Computed values

Task: estimate the GGA-PBEsol result for Hf2N2Te [Immm].
Answer: aggregate shear-wave velocity V_S 2.477 km/s and Debye characteristic temperature from elastic data 310.7 K

Task: estimate the SevenNet-0 (machine-learned potential) result for PdAuAgIn [I-4m2] (remark: without LO-TO splitting).
Answer: highest phonon wavenumber at q = 0 (without LO–TO splitting) 134 cm-1

Q: What does PET-MAD-S 1.6 (machine-learned potential) give for ordered Mg0.5Cd0.5S0.5Se0.5 [P4/mmm] (remark: without LO-TO splitting)?
A: The highest phonon wavenumber at q = 0 (without LO–TO splitting) is 236 cm-1.

Q: What does HSE give for Ga4N3As [P3m1] (under uniaxial strain of +1.5% in the [1-100] direction)?
A: The calculated bandgap energy is 0.0 eV.

Q: What does r²SCAN give for Be2Zn3STe4 [R3m]?
A: The electron effective mass is 0.23 m_e.

Q: What does PET-OMat-S (machine-learned potential) give for Hf4AgN2S [P-6m2]?
A: The lowest Γ-point phonon frequency excluding acoustic modes (imaginary reported as negative) is 55.25 cm-1.

Task: estimate the PET-MAD-S 1.6 (machine-learned potential) result for NbGeP [P4/nmm].
Answer: bulk modulus 137 GPa

Q: What does MACE-MPA-0 (machine-learned potential) give for Mg3HgS2SeTe [Cm]?
A: The aggregate shear-wave velocity V_S is 1.994 km/s and the Debye characteristic temperature from elastic data is 219.4 K.

Task: estimate the GGA-PBEsol result for ordered CaZn2Al0.5Ga1.5 [C222].
Answer: average bond length from Ga to its 8 closest atoms 2.722 Å

Task: estimate the HSE result for Fr4ZnAs2 [R-3m].
Answer: calculated bandgap energy 0.7 eV

Task: estimate the optPBE-vdW result for infinite-layer SrCuO2 [P4/mmm] (remark: without LO-TO splitting).
Answer: highest phonon wavenumber at q = 0 (without LO–TO splitting) 482 cm-1
Experimentally, SrCuO2 (Cmcm) has a highest zone-centre phonon of 580 cm⁻¹ (single crystal, polarized far-infrared reflectivity fit).

Q: What does PBEsol on HSE06 bands+SOC give for Hf2N2S [P-3m1] (under uniaxial strain of +0.75% in the [0001] direction)?
A: The directionally averaged electron mobility at 300 K is 147.6 cm²/(V s), the longitudinal electron mobility (parallel to stress, 300 K) is 98.55 cm²/(V s), the average electron mobility perpendicular to the stress at 300 K is 172.2 cm²/(V s), the Tr(μ_h)/3 at T = 300 K is 156.8 cm²/(V s), the μ_h along the stress axis at 300 K is 200.5 cm²/(V s) and the mean hole mobility transverse to the applied stress at 300 K is 135.0 cm²/(V s).

Task: estimate the PET-MAD-S 1.6 (machine-learned potential) result for Li3N [Pm-3m] (under uniaxial strain of -1% in the [001] direction).
Answer: strain energy E_s 0.522 meV atom⁻¹ and longitudinal stress in uniaxial tension (+) or compression (−) -1.180 GPa

Q: What does r²SCAN give for CuHfSn [P6_3mc] (at the lattice parameters of CuTiSn)?
A: The bulk resistivity at room temperature is 30 μΩ·cm.

Q: What does HSE give for RhCuAl4 [P4/mcc] (remark: without LO-TO splitting)?
A: The highest phonon wavenumber at q = 0 (without LO–TO splitting) is 367 cm-1.

Task: estimate the N12 result for ordered In0.6Ga0.4As [R3m] (+1.5% isotropic strain within the (0001) plane).
Answer: strain energy E_s 4.160 meV atom⁻¹ and mean in-plane stress σ_∥ (positive = tensile) 1.772 GPa

Task: estimate the SevenNet-l3i5 (machine-learned potential) result for ordered Cs0.5Na0.5MgSb [P-3m1].
Answer: bulk modulus 17 GPa

Task: estimate the r²SCAN result for ordered Hf0.25Zr0.25Ti0.5N [Cmmm].
Answer: cell volume per atom 11 A^3/atom

Q: What does r²SCAN give for Rh3In [Pm-3m] (on the lattice of Pt3In)?
A: The calculated bandgap energy is 0.0 eV.

Q: What does GGA-PBEsol give for VPdS2 [P-6m2]?
A: The cell volume per atom is 15 A^3/atom.

Q: What does GGA-PBEsol give for Sr2PN [Cm]?
A: The formation enthalpy is -0.6 eV atom⁻¹.

Task: estimate the GGA-PBEsol result for Sn2Si7C [R3m] (+0.75% isotropic strain within the (0001) plane).
Answer: calculated bandgap energy 0.0 eV

Task: estimate the r2SCAN+D3(BJ) result for Sn2PtS3Se3 [P3m1] (+2.4% axial strain along [0001] at fixed cross-section).
Answer: strain energy E_s 1.040 meV atom⁻¹ and longitudinal stress in uniaxial tension (+) or compression (−) 0.575 GPa

Q: What does DFT-LDA give for RbCs2OCl [P4/mbm]?
A: The cell volume per atom is 31 A^3/atom.